Calculated properties

When C2NNbTi2 (P3m1) is calculated with PBEsol, the electrical resistivity at 300 K is 27 micro-ohm cm.
When SrYRu2Ge2 (P4mm) is calculated with AM05, the near-Fermi-level density of states (DOS, window half-width ≈ 0.2 eV) is 0.712 states/eV per atom.
When vanadium(II) chloride (C2/m) (+4.5% shear deformation between [010] and [001]) is calculated with rVV10, the magnetic moment per atom is 0.0 Bohr magnetons per atom.
We ran PBEsol on HfSi2Ta2Zr (I4mm) and found that its bulk modulus K is 169 GPa.
We ran PBEsol on Cs2SrZnBi2 (P-4m2) (remark: without LO-TO splitting) and found that its maximum zone-center phonon frequency (no LO-TO splitting) is 147 cm^-1.
When Cu2Eu2In (Immm) is calculated with PBEsol, the mean atomic volume is 22 Å^3/atom.
When SnTe (Pnma) (at 1 GPa) is calculated with r2SCAN+rVV10, the longest Sn bond length in the first coordination shell is 2.981 angstrom and the change in cell volume is -3.667 %.
When BiNa2O4Y (P2/m) (at 5 GPa) is calculated with LDA, the mean atomic volume is 13 Å^3/atom.
When Sc2InAlN4 (Pm) (+0.5% biaxial strain in the (010) plane) is calculated with MN15, the calculated band gap is 4.5 eV.
When As4CdIn2Sn (I-42m) is calculated with HISS+SOC, the calculated band gap is 0.6 eV.
When ClCs2HO (P2_1/m) is calculated with r²SCAN, the average electron effective mass is 0.41 mₑ.
When MoWS4 (P-6m2) is calculated with optB88-vdW, the calculated band gap is 0.9 eV. Measurements on MoWS4 (alloy, P63/mmc) find a band gap of 1.4 eV (photoluminescence at ambient conditions).
We ran RS-DDH on Bi2CaS4 (R-3m) and found that its calculated lowest direct band-gap energy E_dir is 1.809 eV.
We ran r²SCAN on Co2CuNb (Fm-3m) (remark: without LO-TO splitting) and found that its maximum zone-center phonon frequency (no LO-TO splitting) is 251 cm^-1.
We ran SevenNet-l3i5 (machine-learned potential) on BCuHgS4Zn (I-4) and found that its stiffness matrix element C44 is 37.51 GPa, its highest zone-center phonon frequency of the computed cell is 569.7 cm^-1, its Hill-averaged Poisson ratio is 0.327, its polycrystalline longitudinal elastic wave velocity vl is 4.560 km s⁻¹, its polycrystalline transverse sound velocity is 2.310 km s⁻¹ and its Debye characteristic temperature from elastic data is 291.8 K.
We ran HSE06 on HfPtS3Se3Sn (P1) (remark: doubtful: it includes the strain energy of another functional's geometry) and found that its energy of mixing ΔE_mix (reference states: HfSnPtS6 and HfSnPtSe6, both in space group P312) is -0.491 meV/atom.
We ran vdW-DF-cx on Ag2CuMo2 (I4mm) and found that its near-Fermi-level density of states (DOS, window half-width ≈ 0.2 eV) is 0.683 states/eV per atom.
When InGa2AlN2As2 (Pm) (on the lattice of InGa2AlN2P2) is calculated with HSE06, the near-Fermi-level density of states (DOS, window half-width ≈ 0.2 eV) is 0.075 states/eV per atom.
We ran r2SCAN+SOC on AgMgPtZr (F-43m) and found that its mean atomic volume is 18 Å^3/atom.
When CuGeZr2 (P4/mmm) is calculated with PBEsol (remark: without LO-TO splitting), the maximum zone-center phonon frequency (no LO-TO splitting) is 258 cm^-1.
When VSn2S3Se3 (R3) (+2.4% biaxial strain in the (0001) plane, other dimensions held) is calculated with MS-PBEl, the near-Fermi-level density of states (DOS, window half-width ≈ 0.2 eV) is 0.284 states/eV per atom.
We ran PBEsol+DMFT on MgTiAuPd (F-43m) and found that its largest persistent d-electron local moment in the paramagnet is 0.366 μB, its max. d-shell μ_inst is 1.713 μB and its quasiparticle mass enhancement factor m*/mb is 1.268.
We ran r²SCAN on PdTi (P4/mmm) and found that its formation enthalpy is -0.5 eV atom⁻¹.
When Bi4Hf3Rh4Ti (P-43m) is calculated with HSE06 (remark: doubtful: two programs disagree under PBEsol), the calculated band gap is 1.1 eV.